First-principles data

When Ge<sub>3</sub>Si [P-4m2] is calculated with vdW-DF (remark: without LO-TO splitting), the maximum zone-center phonon frequency (no LO-TO splitting) is 359 cm⁻¹.

We ran MACE-MPA-0 (machine-learned potential) on Fe2Pb [P63/mmc] (remark: without LO-TO splitting) and found that its maximum zone-center phonon frequency (no LO-TO splitting) is 194 cm⁻¹.

When InGaAlSb3 [P3m1] is calculated with PBEsol (remark: without LO-TO splitting), the maximum zone-center phonon frequency (no LO-TO splitting) is 313 cm⁻¹.

Experimentally, ZrGeO4 (I41/a) has a highest zone-centre phonon of 802 cm⁻¹ (powder, Raman spectroscopy). When ZrGeO<sub>4</sub> [P2<sub>1</sub>/c] is calculated with rigid-ion Morse (force field) (remark: without LO-TO splitting), the maximum zone-center phonon frequency (no LO-TO splitting) is 961 cm⁻¹.

When Si<sub>2</sub>GeSn [R3m] (+2.4% [1-100] uniaxial strain, lateral dimensions fixed) is calculated with PET-MAD-S 1.6 (machine-learned potential) (remark: without LO-TO splitting), the maximum zone-center phonon frequency (no LO-TO splitting) is 380 cm⁻¹.

We ran PET-OMat-S+D3(BJ) (machine-learned potential) on Mo<sub>2</sub>S<sub>3</sub>Te [P3m1] (uniaxial strain ε = -1.5% along [0001]) (remark: without LO-TO splitting) and found that its maximum zone-center phonon frequency (no LO-TO splitting) is 447 cm⁻¹.

When SnSiGe<sub>2</sub> [I-42d] (uniaxial strain ε = -1% along [001]) is calculated with GFN1-xTB (tight binding) (remark: without LO-TO splitting), the maximum zone-center phonon frequency (no LO-TO splitting) is 357 cm⁻¹.

When Pb<sub>3</sub>Bi<sub>2</sub> [P-3m1] is calculated with PBE (remark: without LO-TO splitting), the maximum zone-center phonon frequency (no LO-TO splitting) is 82 cm⁻¹.

When rhombohedral CoNiC4 [#166] is calculated with PET-OMat-S (machine-learned potential) (remark: without LO-TO splitting), the maximum zone-center phonon frequency (no LO-TO splitting) is 586 cm⁻¹.

Measurements on ZnS (F-43m) find a highest zone-centre phonon of 276.9 cm⁻¹ (inelastic neutron scattering at room temperature). When zinc-blende ZnS is calculated with PBE (remark: without LO-TO splitting), the maximum zone-center phonon frequency (no LO-TO splitting) is 260 cm⁻¹.

When PbSnBr<sub>4</sub> [R-3m] is calculated with rev-vdW-DF2 (remark: without LO-TO splitting), the maximum zone-center phonon frequency (no LO-TO splitting) is 157 cm⁻¹.

We ran PBEsol on L12 NbZn<sub>3</sub> (remark: without LO-TO splitting) and found that its maximum zone-center phonon frequency (no LO-TO splitting) is 251 cm⁻¹.

When InSbTeSe [Ima2] is calculated with SevenNet-l3i5 (machine-learned potential) (remark: without LO-TO splitting), the maximum zone-center phonon frequency (no LO-TO splitting) is 144 cm⁻¹.

We ran PET-OMat-S+D3(BJ) (machine-learned potential) on Ti<sub>2</sub>Ni<sub>2</sub>InP [R3m] (remark: without LO-TO splitting) and found that its maximum zone-center phonon frequency (no LO-TO splitting) is 335 cm⁻¹.

We ran non-SCC DFTB+LJ (tight binding) on a two-dimensional (2D) nanosheet of MoS<sub>2</sub> (+1.6% in-plane uniaxial strain perpendicular to the shortest lattice vector) (remark: without LO-TO splitting) and found that its maximum zone-center phonon frequency (no LO-TO splitting) is 722 cm⁻¹.

We ran PBE on FeSi-type RuSi [P213] (at 3 GPa) (remark: without LO-TO splitting) and found that its maximum zone-center phonon frequency (no LO-TO splitting) is 440 cm⁻¹.